{"compound": "MgCuSb", "space_group": "I-4m2", "system": "neutral Cu vacancy, under -1.5% of biaxial strain in the (001) plane, 24-atom cell", "method": "GGA-PBEsol", "average outward relaxation of the first-neighbor shell around the defect [Å]": -0.110, "max. displacement of host atoms [Å]": 0.231}
{"compound": "B6Mn2Ti", "space_group": "R-3m", "system": "neutral H interstitial defect, 36 atoms per supercell, pure elements as reference", "method": "GGA-PBE", "energy of formation [eV]": 1.86}
{"compound": "PtFe", "space_group": "C2/m", "system": "neutral Pt vacancy, 32-atom cell", "method": "GGA-PBE", "average outward relaxation of the first-neighbor shell around the defect [Å]": -0.050, "max. displacement of host atoms [Å]": 0.055}
{"compound": "ordered GaTe0.375Se0.5S0.125", "space_group": "P3m1", "system": "Al incorporated on the Ga sublattice (site 3 of 8), 1/24 substitution", "method": "PBE+D3(BJ)", "unit cell dimension a [Å]": 3.879, "c-axis lattice parameter [Å]": 32.10, "average distance from the dopant site to its 4 nearest neighbors [Å]": 2.397, "volume change per atom [%]": -0.058}
{"compound": "N7NbTi6", "space_group": "R-3m", "method": "r²SCAN", "density of states within about 0.4 eV of the Fermi energy [states/eV per atom]": 0.415}
{"compound": "ordered Sn0.5Si0.5S2", "space_group": "P-4m2", "method": "HSE", "computed widest DOS gap near the Fermi level E_F [eV]": 2.366, "computed energy separation between the highest filled and lowest empty states [eV]": 2.366}
{"compound": "ordered Hf0.5Zr0.5N", "space_group": "P4/mmm", "system": "vanadium incorporated on the Hf sublattice, 1/8 substitution", "method": "GGA-PBEsol", "density of states within about 0.4 eV of the Fermi energy [states/eV per atom]": 0.317}
{"compound": "CNb", "space_group": "P63/mmc", "system": "neutral Nb vacancy, 36-atom simulation cell", "method": "r²SCAN", "density of states within about 0.4 eV of the Fermi energy [states/eV per atom]": 0.434}
{"compound": "NbWS4", "space_group": "P-6m2", "method": "r2SCAN+rVV10", "remark": "doubtful", "density of states within about 0.4 eV of the Fermi energy [states/eV per atom]": 0.352}
{"compound": "eta2-AlCu", "method": "GGA-PBEsol", "volume per atom [Å3/atom]": 13.6, "measured": "volume 14.03 Å³/atom (diffraction)"}
{"compound": "layered α-AlLiO2 (11-20)", "system": "8.4 Å slab", "method": "PBE0@PBE", "computed smallest valence-to-conduction band gap at the same k-point [eV]": 5.927}
{"compound": "BiGaIn2Sb2", "space_group": "Imm2", "method": "PET-MAD-S 1.6 (machine-learned potential)", "enthalpy of formation [eV atom⁻¹]": -0.16}
{"compound": "ordered Mg0.5Zn0.5O", "space_group": "P3m1", "system": "neutral Mg vacancy, -1% biaxial strain in the (0001) plane, 36-atom supercell", "method": "WC", "total spin magnetic moment of the cell [Bohr magnetons]": 2, "largest local spin magnetic moment μ_spin [Bohr magnetons]": 0.324}
{"compound": "Al2NiPt", "space_group": "I4/mmm", "system": "neutral Pt on the Ni site, 32 atoms per supercell, pure elements as reference", "method": "r²SCAN", "energy of formation [eV]": -0.54}
{"compound": "rocksalt OZn (110)", "system": "6.1 Å slab", "method": "PW91", "remark": "doubtful: it includes the strain energy of another functional's geometry", "surface formation energy [J m-2]": 1.32}
{"compound": "Al2As3Ga (100)", "space_group": "I-4m2", "system": "6.0 Å slab", "method": "PBE+D3(BJ)", "computed smallest valence-to-conduction band gap at the same k-point [eV]": 0.608}
{"compound": "HfMoSi (100)", "space_group": "Pnma", "system": "10.4 Å slab", "method": "GGA-PBEsol", "work function φ [eV]": 3.41}
{"compound": "TaW (010)", "space_group": "Imma", "system": "9.1 Å slab", "method": "MACE-MPA-0 (machine-learned potential)", "surface formation energy [J m-2]": 2.90}
{"compound": "Mo2As2O", "space_group": "R-3m", "system": "(0001) surface, 18.9 Å film", "method": "GGA-PBEsol", "density of states within about 0.2 eV of the Fermi energy [states/eV per atom]": 0.831}
{"compound": "L10 IrMn", "system": "Ti incorporated on the Mn sublattice, 1/16 substitution", "method": "GGA-PBE", "density of states within about 0.4 eV of the Fermi energy [states/eV per atom]": 1.044, "spin polarization ratio near the Fermi energy [%]": 2.84, "total spin magnetic moment of the cell [Bohr magnetons]": 2.91, "largest local spin magnetic moment μ_spin [Bohr magnetons]": 2.732}
{"compound": "LaRu3Si2", "space_group": "P6/mmm", "method": "GGA-PBE", "density of states within about 0.4 eV of the Fermi energy [states/eV per atom]": 0.835}
{"compound": "ordered GaSe0.5S0.5", "system": "ultrathin sheet", "method": "HSE06@PBE", "remark": "doubtful", "IP [eV]": 6.25}
{"compound": "Ti3C2Si", "space_group": "P63/mmc", "system": "N substituting for C, 1 in 16", "method": "GGA-PBEsol", "density of states within about 0.4 eV of the Fermi energy [states/eV per atom]": 0.307}
{"compound": "CrCo2Si", "space_group": "Fm-3m", "system": "(110) surface, 5.9 Å film", "method": "optB88-vdW", "total magnetic moment per atom [μB/atom]": 0.57}
{"compound": "Pb5S4Se", "space_group": "Immm", "system": "(010) surface, 8.9 Å film", "method": "LDA", "IP [eV]": 4.63}
{"compound": "α-CTa2 (10-10)", "space_group": "P-3m1", "system": "10.7 Å slab", "method": "GGA-PBEsol", "mean NN distance [Å]": 2.143, "geometric slab thickness excluding atomic radii [Å]": 9.376, "minimum nearest-neighbour distance [Å]": 2.089}
{"compound": "GeSiCSn", "space_group": "R3m", "system": "under -2% of biaxial strain in the (0001) plane (on the ordered crystal's own axes)", "method": "LDA", "density of states within about 0.4 eV of the Fermi energy [states/eV per atom]": 0.082}
{"compound": "MnP-type PdSi", "system": "neutral Si vacancy, Pd-rich case, periodic cell with 32 atoms", "method": "GGA-PBE", "energy of formation [eV]": -0.32}
{"compound": "Ag3Sn", "system": "(100)-oriented slab, approximately 7 Å thick, with Cu on the outermost Ag sites", "method": "LDA", "work function φ [eV]": 4.72}
{"compound": "O4TaTi (110)", "space_group": "I41md", "system": "4.8 Å slab", "method": "r²SCAN", "IP [eV]": 4.19}
{"compound": "cuprite Cu2O (111)", "system": "7.3 Å slab", "method": "HSEsol", "electron affinity [eV]": 3.89, "measured": "Cu2O (cuprite, Pn-3m): electron affinity 3.3 eV (approximate)"}
{"compound": "Al4As5In2P", "space_group": "P3m1", "method": "PBE+D3", "density of states within about 0.4 eV of the Fermi energy [states/eV per atom]": 0.317}